Calculated properties

Task: estimate the DFT-LDA result for LiInO2 [P4/mmm].
Answer: computed E_g 0.00 eV
In experiments on LiInO2 (I41/amd), the optical gap is 4.0 eV (from a Tauc plot, at an unstated temperature, by diffuse reflectance, on a powder).

Task: estimate the GW (G0W0@LDA) result for wurtzite CuCl [P6_3mc].
Answer: computed E_g 1.82 eV
In experiments on CuCl (sphalerite, F-43m), the band gap is 3.4 eV (4.2 K, direct).

Q: What does PBE0 give for B1 CaS ((001) plane strained biaxially by -0.75%)?
A: The computed E_g is 4.12 eV.
In experiments on unstrained CaS (Fm-3m), the band gap is 4.41 eV.

Task: estimate the HSE06@PBE result for monoclinic tantalum niobium oxide (TaNbO5) [Cm].
Answer: computed E_g 4.69 eV

Task: estimate the RPBE result for HfO2 [Pca21].
Answer: computed E_g 4.58 eV
In experiments on HfO2 (phase not stated), the band gap is 5.5 eV (approximate).

Q: What does GGA-PBE give for tetragonal barium strontium zirconium oxide (BaSrZr2O6) [P4/mmm] (pressurized to 3 GPa)?
A: The computed E_g is 3.17 eV.

Q: What does GGA-PBEsol give for Chevrel-phase Mo6SnS8 (+1.6% [0001] uniaxial strain)?
A: The computed E_g is 0.00 eV.
Experiment gives unstrained Mo6SnS8 (R-3) a band gap of 0 eV (a metal, no gap).

Task: estimate the GGA-PBEsol result for orthorhombic Nb-Co-Cu compound NbCoCu [Imma] (-1.2% [001] uniaxial strain).
Answer: computed E_g 0.00 eV

Task: estimate the r2SCAN meta-GGA result for a free-standing 2D crystal of Ga6TeSe2S3 (uniaxial ε = -0.8% along the shortest lattice translation).
Answer: computed E_g 2.36 eV

Q: What does PBE+D3(BJ) give for rhombohedral WSTe [R3m] (+1.5% [0001]/[1-100] shear strain)?
A: The computed E_g is 0.53 eV.

Q: What does GGA-PBE give for cubic Ti-Pt-Al compound TiPtAl2 [Fm-3m] (using the TiNiAl2 cell parameters)?
A: The computed E_g is 0.00 eV.

Task: estimate the HSE06 hybrid DFT result for tetragonal ordered Hf0.75Ti0.25O2 [P-4m2].
Answer: computed E_g 3.83 eV

Task: estimate the LAK result for orthorhombic magnesium cadmium tin oxide (MgCd2SnO4) [Amm2].
Answer: computed E_g 0.89 eV

Q: What does DFT-LDA give for rhombohedral Ba2OS [R-3m] (under biaxial strain of +2% in the (0001) plane, other dimensions fixed)?
A: The computed E_g is 1.89 eV.

Q: What does GGA-PBEsol give for rhombohedral zinc indium aluminum oxide (Zn3InAlO6) [R3m]?
A: The computed E_g is 0.29 eV.

Task: estimate the HSE06@PBE result for spinel CdIn2O4.
Answer: computed E_g 2.26 eV

Q: What does HSE06 hybrid DFT give for orthorhombic TiSiO4 [Cmmm] (+3% [001] uniaxial strain)?
A: The computed E_g is 2.71 eV.

Task: estimate the GGA-PBEsol result for monoclinic Pt3PdGeSi3 [Pm] ((100) plane strained biaxially by -1%).
Answer: computed E_g 0.00 eV

Q: What does WC give for MgS2 [R-3m]?
A: The computed E_g is 0.84 eV.

Q: What does DFT-LDA give for β-InSe [P63/mmc] (remark: doubtful: the gap is so narrow that the bands may be crossed or inverted)?
A: The computed E_g is 0.14 eV.
Measurements on it find a band gap of 1.34 eV (as the energy of the lowest free exciton, at 17 K, by optical absorption, on a single crystal).

Q: What does GGA-PBE give for tetragonal aluminum tantalum oxide (AlTaO4) [P-4m2] (using the ScTaO4 cell parameters)?
A: The computed E_g is 2.57 eV.

Task: estimate the HSE06@PBE result for AlB3N2P2 [Pmm2].
Answer: computed E_g 1.12 eV

Q: What does GFN1-xTB (tight binding) give for HfZr3S8 [P1] (-0.8% uniaxial strain along [100])?
A: The computed E_g is 0.78 eV.

Q: What does r2SCAN meta-GGA give for orthorhombic In2Ga3P2As3 [Imm2] (-4.5% [001] uniaxial strain)?
A: The computed E_g is 0.85 eV.

Q: What does GGA-PBE give for orthorhombic Ni-Fe compound Ni3Fe [Pmmn] ((001) plane strained biaxially by +3%)?
A: The computed E_g is 0.00 eV.

Task: estimate the r2SCAN meta-GGA result for trigonal cadmium zinc sulfide (CdZn2S3) [P3m1] (+3% [11-20] uniaxial strain).
Answer: computed E_g 1.73 eV

Task: estimate the GGA-PBE result for orthorhombic Hf2GeSiO8 [Cmm2] (+3.6% [001]/[100] shear strain).
Answer: computed E_g 2.84 eV

Task: estimate the HSE06@PBE result for tetragonal K2Ag2SeTe [P4mm] (+1.6% [001] uniaxial strain).
Answer: computed E_g 1.39 eV

Task: estimate the optB86b-vdW result for orthorhombic AuHO [Aem2] ((100) plane strained biaxially by -2.4%).
Answer: computed E_g 0.18 eV

Task: estimate the HSE06@PBE result for Cs6OCl4 [R-3c] (+1% biaxial strain in the (0001) plane).
Answer: computed E_g 3.30 eV

Q: What does r²SCAN+rVV10 give for trigonal In2Ga2N3As [P3m1] (pressurized to 4 GPa)?
A: The computed E_g is 0.00 eV.

Q: What does HSE03 give for tetragonal ordered Al0.2Sc0.8N [I4/m]?
A: The computed E_g is 1.11 eV.